Simulation summary

At the HSE06 level, Ca$_3$PbH$_2$(110) in Cmcm (13.9 Å slab) shows an ionization potential of 3.1 eV.
According to r2SCAN, BaZnO$_2$(100) in Pnma (9.0 Å slab) has an ionization potential of 3.2 eV.
According to r2SCAN, a (001)-oriented film of MgAs$_2$ (around 8 angstroms thick, outermost arsenic swapped out for antimony) has an ionization potential of 4.6 eV.
According to HSE06, ordered Sn$_{0.25}$Ge$_{0.75}$Se$_{0.75}$Te$_{0.25}$(11-20) in R3m (6.1 Å slab) has an ionization potential of 5.2 eV.
At the r2SCAN level, the (10-10) surface of KCrS2 in P-3m1 (6.2 Å film) shows an ionization potential of 4.6 eV.
At the r2SCAN level, SrLaAgSe$_3$(100) in P2$_1$/m (22.9 Å slab) shows an ionization potential of 5.3 eV.
At the TM level, ilmenite-type CaSnO$_3$(10-11) (9.1 Å slab) shows an ionization potential of 5.0 eV. When CaSnO3 (Pnma) is measured, the ionisation energy is 8.207 eV (film, 17 nm, in situ UPS).
According to rev-vdW-DF2, a two-dimensional (2D) nanosheet of SrGe$_2$I$_6$ in C2/m (layer number N = 1) has an ionization potential of 6.3 eV.
At the mBEEF level, ScSb(11-20) in P6$_3$/mmc (8.2 Å slab) shows an ionization potential of 4.6 eV.
At the optB88-vdW level, the (11-20) surface of SrPdF6 in R-3m (3.6 Å film) shows an ionization potential of 8.3 eV.
At the HSE06+D3 level, a sheet of Sb2SSe2 in R3m (1 layer) (remark: doubtful) shows an ionization potential of 6.2 eV.
According to PBEsol, a (001)-oriented film of Pb$_2$RuBiO$_6$ (thickness ≈ 8 Å, indices referred to the ordered cell, Ba substituted for the outermost Pb) has an ionization potential of 2.4 eV.
At the PBEsol level, Bi$_2$AsS$_2$(010) in C2/m (6.1 Å slab) shows an ionization potential of 4.9 eV.
At the HSE06 level, BeCdSSe(11-20) in P3m1 (17.1 Å slab) shows an ionization potential of 5.6 eV.
At the r2SCAN level, LaNiSb(11-20) in P6$_3$/mmc (4.4 Å slab) shows an ionization potential of 3.8 eV.
At the vdW-DF-C09 level, Cs$_2$NiBr$_5$(100) in I4mm (7.5 Å slab) shows an ionization potential of 5.6 eV.
At the WC level, the (100) surface of Mg2CdZnSe4 in I-42m (8.9 Å film) shows an ionization potential of 5.9 eV.
At the r2SCAN+rVV10 level, a Sb-for-Mo substitution (SbMo) (8-fold site) in a sheet of MoSTe (1 in every 12 substituted) shows an ionization potential of 5.1 eV.
At the HSE06 level, the (100) surface of HgZn2SSe2 in I-4m2 (8.0 Å film) shows an ionization potential of 5.9 eV.
At the rev-vdW-DF2 level, a two-dimensional (2D) nanosheet of BiSbSeTe$_2$ in R-3m (layer number N = 1) (remark: doubtful) shows an ionization potential of 5.3 eV.
According to HSE06, the (10-10) surface of MgPb3S4 in R-3m (5.8 Å film) has an ionization potential of 5.2 eV.
According to LDA, ordered Mg$_{0.5}$Cd$_{0.5}$Te(010) in C2/m (8.4 Å slab) has an ionization potential of 4.8 eV.
According to BEEF-vdW, the (10-10) surface of ZnSnF6 in R-3 (7.6 Å film) has an ionization potential of 8.9 eV.
According to r2SCAN+D3(BJ), HfO$_2$(001) in Pbcn (10.4 Å slab) has an ionization potential of 6.9 eV.
At the r2SCAN+rVV10 level, Pb$_2$TaRuO$_6$(11-20) in R-3 (8.5 Å slab) shows an ionization potential of 5.0 eV.
At the PBEsol level, PbSnS$_2$(010) in Pmmn (5.8 Å slab) shows an ionization potential of 4.3 eV.
At the r2SCAN level, the (100) surface of InGaAl2P4 in I-42m (13.9 Å film) shows an ionization potential of 5.6 eV.
According to HSE06, a two-dimensional (2D) nanosheet of ordered GaSe$_{0.5}$S$_{0.5}$ has an ionization potential of 6.5 eV.
At the LAK level, TeO$_2$(100) in Ima2 (10.4 Å slab) (remark: doubtful: the cells may differ in a second way, such as a distortion that only some of them made, so their differences needn't come from the stated change) shows an ionization potential of 7.0 eV.
According to optB88-vdW, the (100) surface of AgInSe2 in Pna21 (3.7 Å film) has an ionization potential of 5.9 eV.
At the PBEsol level, Ca$_2$ScBiO$_6$(010) in P2$_1$/c (5.8 Å slab) shows an ionization potential of 5.8 eV.
At the r2SCAN level, the (101) surface of Mg2GeSe4 in I-42m (5.2 Å film) shows an ionization potential of 6.6 eV.